First-principles data

formula & space group & system & functional & remark & volume [Å³/atom] & observed \\
\hline
Ta2WAl & P4/mmm & - & DFT (r2SCAN) & - & 16.8 & - \\
HfZrB4 & P6/mmm & 1:1 superlattice & DFT-LDA & - & 9.7 & - \\
1T-PtSe2 & - & - & r2SCAN+D3(BJ) & - & 21.0 & volume = 20.18 Å³/atom (diffraction) \\
WRh2Co & Ama2 & - & DFT (PBEsol) & - & 13.1 & - \\
ZrV2C & Cmcm & - & SevenNet-0 (machine-learned potential) & doubtful: it relaxed to a cell whose proportions differ from the given one's by over 8% & 13.4 & - \\
SrCaNi2Sn2Ge4 & Amm2 & 1:1 superlattice & DFT (PBEsol) & - & 20.1 & - \\
Pt3Cu2 & R-3m & - & DFT (PBEsol) & - & 13.8 & - \\
α-USi2 & - & - & DFT (PBEsol) & - & 17.3 & volume = 18.14 Å³/atom (diffraction) \\